{"formula": "Y3ScSi6Ge6", "sg": "Cm", "xc": "DFT-PBEsol", "formation energy [eV per atom]": -0.5}
{"formula": "kagome-staircase Ni3V2O8", "xc": "SOGGA11", "remark": "doubtful: it includes the strain energy of another functional's geometry", "formation energy [eV per atom]": -1.2}
{"formula": "Fr5AuBr4", "sg": "I4/mmm", "xc": "DFT-PBEsol", "formation energy [eV per atom]": -1.5}
{"formula": "NbNi3", "sg": "Pmmn", "xc": "DFT-PBEsol", "formation energy [eV per atom]": -0.3, "lab value": "formation enthalpy -130 kJ/mol (give or take 0.049, by calorimetry)"}
{"formula": "WPtNi", "sg": "I4mm", "xc": "MACE-MPA-0 (machine-learned potential)", "formation energy [eV per atom]": -0.1}
{"formula": "Sb6SSe3Te5", "sg": "Cm", "xc": "r2SCAN+D4", "formation energy [eV per atom]": -0.2}
{"formula": "ZrTe2", "sg": "C2/m", "xc": "DFT-r2SCAN", "formation energy [eV per atom]": -1.0, "lab value": "ZrTe2 (P-3m1): formation enthalpy -1.016 eV/atom (powder, 298.15 K, fluorine combustion calorimetry)"}
{"formula": "MgSc3Ir2", "sg": "P4/mmm", "xc": "PET-MAD-S 1.6 (machine-learned potential)", "formation energy [eV per atom]": -0.8}
{"formula": "Ba3Mg2Zn", "sg": "P4/mmm", "xc": "DFT-HSE06", "remark": "doubtful: it includes the strain energy of another functional's geometry", "formation energy [eV per atom]": -0.1}
{"formula": "CsRbMgFeH6", "sg": "P3m1", "xc": "r2SCAN+rVV10", "formation energy [eV per atom]": -0.3}
{"formula": "La2Au", "sg": "Pnma", "xc": "WC", "remark": "doubtful: it includes the strain energy of another functional's geometry", "formation energy [eV per atom]": -0.5}
{"formula": "Ba4MnCuSi6", "sg": "Fmm2", "xc": "SevenNet-0 (machine-learned potential)", "remark": "not the ground state", "formation energy [eV per atom]": -0.4}